First-principles data

PET-OMat-S (machine-learned potential) predicts that Al6Cu5 in Immm (remark: without LO-TO splitting) has a highest optical phonon frequency at Γ of 330 1/cm.
GAM gives RuNbLiGe in F-43m (remark: without LO-TO splitting) a highest optical phonon frequency at Γ of 504 1/cm.
GGA-PBEsol predicts that Ta2Ca3NaO9 in P-3m1 (remark: without LO-TO splitting) has a highest optical phonon frequency at Γ of 882 1/cm.
GGA-PBEsol gives Zn2Co2La in I4/mmm (remark: without LO-TO splitting) a highest optical phonon frequency at Γ of 291 1/cm.
GGA-PBEsol gives TiSc2Mg2 in I4/mmm (remark: without LO-TO splitting) a highest optical phonon frequency at Γ of 252 1/cm.
rev-vdW-DF2 predicts that SnO2 in P-3m1 (remark: without LO-TO splitting) has a highest optical phonon frequency at Γ of 484 1/cm. Experimentally, SnO2 (P42/mnm) has a highest zone-centre phonon of 781 cm⁻¹ (Raman).
optB88-vdW predicts that CoIrSr2Si2 in P-4m2 (remark: without LO-TO splitting) has a highest optical phonon frequency at Γ of 399 1/cm.
GGA-PBEsol predicts that ZnPt2Ge2 in P-3m1 (remark: without LO-TO splitting) has a highest optical phonon frequency at Γ of 207 1/cm.